Simulation summary

YInTe3 [Ama2] / r2SCAN+rVV10 / formation energy -1.01 eV per atom
Al5Si [Cmmm] / r2SCAN meta-GGA / net magnetic moment μ 0.00 μ_B/atom
Na4HgSe3 [Cc] / HSE06 hybrid DFT / calculated minimum vertical gap between the valence and conduction bands 2.13 eV / calculated energy gap including spin-orbit interaction 2.08 eV
CaLa2Te4 [I-42d] / HSE06 hybrid DFT / calculated minimum vertical gap between the valence and conduction bands 1.85 eV / calculated energy gap including spin-orbit interaction 1.54 eV
LiMoS2 [P-1] / r2SCAN+rVV10 / modulus of rigidity 60 GPa / tensile modulus 147 GPa
Al4Ge2O8(OH)F3 [Pc], gap: HSE06, wavelength: 589, thickness: 500 / r2SCAN with independent particles and HSE06's gap / spread in the absorption edge across light polarizations 0.45 eV / linear absorption coefficient at a wavelength of 589 nm 0.00 per μm / maximum theoretical power conversion efficiency (PCE) of a solar absorber layer 500 nm thick 0.0 % / independent-particle electronic dielectric constant 2.70 / Abbe number (νd) 76.8
La2O [P4/mmm] / r2SCAN meta-GGA / net magnetic moment μ 0.00 μ_B/atom
Na2ZnSe2 [Ibam] / HSE06 hybrid DFT / net magnetic moment μ 0.00 μ_B/atom
Pr15LuI16O80 [C2] / r2SCAN meta-GGA / ρ_calc 5.61 g/cm3 / formation energy with respect to competing phases 59 meV atom⁻¹
Co2MnSn [Fm-3m] / r2SCAN meta-GGA / average volume per atom 13.2 A^3/atom [measured: volume = 13.57 Å³/atom (diffraction)]
Y4InN3 [P63/mmc] / r2SCAN+rVV10 / formation energy -1.66 eV per atom
InGa3O6 [Cm] / HSE06 with spin-orbit coupling where it matters, over all directions / conduction-band effective mass 0.27 mₑ
Mg2HgF6 [P-31m] / r2SCAN+rVV10 / calculated E_gap 3.56 eV
Ba2Y2O5 [C2/m], Sr atom occupying an Y lattice site / the study of a defect (r2SCAN, against HSE06's band edges, with one trapped carrier's self-interaction removed) / mid-gap defect formation energy in the most favourable chemical-potential limit -0.26 eV
Pd6Ag2S(111) [Fm-3m] / the study of adsorption in HSE06+D4 (starting from r2SCAN's structures) / H adsorption energy (HSE06+D4) -0.98 eV
pseudobrookite Sc2TiO5, ion: H, by: interstitial, directions: 1 / a search for hops corrected in HSE06 (with a learned potential, which alone relaxed some or all structures) / HSE06 migration barrier of interstitial H along the lowest-energy path 0.595 eV
Ag2SnTeS2 [Cmc21] / r2SCAN+rVV10 / average volume per atom 26.7 A^3/atom
CoAl2O4 [Fd-3m], (110) surface / r2SCAN+rVV10 / semi-local DFT ionization potential (IP) 5.12 eV / electron affinity χ from a semilocal functional 2.86 eV
CaFe2I8 [P-3m1] / r2SCAN meta-GGA / compression modulus 9 GPa
Mn3Ni5(221) [Cmmm] / r2SCAN meta-GGA / r²SCAN adsorption energy E_ads of molecularly adsorbed CH4 -0.07 eV
cubic perovskite caesium calcium bromide [Pm-3m] / HSE06 hybrid DFT / calculated E_gap 5.72 eV
LiSr24Ca7O32 [R3m] / r2SCAN meta-GGA / formation energy -2.93 eV per atom
ThNiAl [P-62m] / r2SCAN meta-GGA / average formation energy E_f for a vacancy set 1.85 eV
Ba7La16Cu4CoPt4O40 [P1] / r2SCAN+U (remark: the magnetic order is undecided) / maximum atomic magnetic moment μ_max 2.44 μ_B / net magnetization 0.01 T / FM stabilisation energy against the most favourable competing order -1 meV per magnetic atom
BiGa2S4 [P4/nnc] / r2SCAN meta-GGA / ρ_calc 4.52 g/cm3 / formation energy with respect to competing phases -34 meV atom⁻¹ / E_coh per atom 3.52 eV per atom
Tl2MnGeTe4 [I-42m] / r2SCAN meta-GGA / compression modulus 24 GPa
stannite-type silver zinc tin sulfide / DD-RSH-CAM with spin-orbit coupling / calculated E_gap 1.76 eV
Ho3Cu7Si4(100) [C2/m] / r2SCAN meta-GGA / surface energy per unit area 1.57 J/m^2
lithium metathioborate [I-42d] / HSE06 hybrid DFT / calculated minimum vertical gap between the valence and conduction bands 3.33 eV
Zr2CuAl5 [P4/mmm] / r2SCAN meta-GGA / ⟨γ⟩_Wulff 1.71 J/m^2 / flatness of the equilibrium crystal shape 1 / elongation of the Wulff polyhedron 1.06 / particle sphericity from the Wulff construction 0.94 / E_f of a 5 nm nanoparticle -0.281 eV per atom
Zr2Ni3Si [P63/mmc], (10-10) surface, no spin / DFT (PBEsol) / surface energy per unit area 2.26 J/m^2
Hg27PS26(110) [F-43m] / r2SCAN meta-GGA / electron work function 5.84 eV